Sc₂InSbO₆ [R3] (using the Sc₂BiSbO₆ cell parameters) was studied in GGA-PBEsol, where its bulk modulus K equals 69 GPa.
Within MACE-MPA-0 (machine-learned potential), La₄CuO₇ (lanthanum copper oxide) [C2/m] is found to have a bulk modulus K of 116 GPa.
Within r²SCAN, the Ir-Cu compound IrCu₁₅ [P6̄m2] is found to have a bulk modulus K of 172 GPa.
Ba₄SbTe₂Br [I4/mmm] was studied in HSE, where its bulk modulus K equals 27 GPa.
CoNi3Fe2 [P3m1] was studied in MACE-MPA-0 (machine-learned potential), where its bulk modulus K equals 178 GPa.
Within GGA-PBEsol, Mg₃MnO₄ (magnesium manganese oxide) [Cmmm] is found to have a bulk modulus K of 159 GPa.
the V-Rh-Pd compound V₆RhPd [Pm3̄] was studied in MACE-MPA-0 (machine-learned potential), where its bulk modulus K equals 180 GPa.
TiAl8 [I4/mmm] was studied in GGA-PBEsol, where its bulk modulus K equals 93 GPa.
AlB2-type tantalum diboride [P6/mmm] was studied in GGA-PBEsol, where its bulk modulus K equals 320 GPa. Experiment gives TaB2 (P6/mmm) a bulk modulus of 336.3 GPa (AlB2-type hexagonal, powder, equation of state from high-pressure X-ray diffraction).
the Rh-Co-Ni-Ag compound RhCoNi₂Ag₂ [Cm] was studied in MACE-MPA-0 (machine-learned potential), where its bulk modulus K equals 141 GPa.
W5Ir [Cmmm] was studied in SevenNet-l3i5 (machine-learned potential), where its bulk modulus K equals 312 GPa.
K₃Ag₂AuAs₂ (potassium silver gold arsenide) [P2/c] was studied in PET-OMat-S (machine-learned potential), where its bulk modulus K equals 22 GPa.